| Compound | Space group | Case | Theory | Atomic volume [A^3/atom] | observed |
|---|---|---|---|---|---|
| monoclinic ZrHfS$_2$Se$_2$ | Pm, no. 6 | uniaxial [010] strain of +0.8% | PBE+D3(BJ) | 23.1 | - |
| monoclinic AlB$_7$N$_8$ | Cm, no. 8 | external pressure of 1 GPa | PET-OMat-S+D3(BJ) (machine-learned potential) | 8.9 | - |
| cubic LiI | Fm-3m, no. 225 | - | r²SCAN | 27.4 | volume 27.00 Å³/atom (diffraction) |
| monoclinic Mo$_4$S$_5$Se$_3$ | Pm, no. 6 | - | PET-MAD-S 1.6+D3(BJ) (machine-learned potential) | 18.9 | - |
| tetragonal HfZrO$_4$ | P-4m2, no. 115 | - | GGA-PBEsol | 10.9 | - |
| B1 NbC | - | - | GGA-PBEsol | 11.0 | volume 11.16 Å³/atom (diffraction) |
| monoclinic Co$_4$GeSi$_3$ | P2$_1$, no. 4 | - | r²SCAN | 10.9 | - |
| orthorhombic CSi$_3$ | Fmm2, no. 42 | - | GFN1-xTB (tight binding) | 16.7 | - |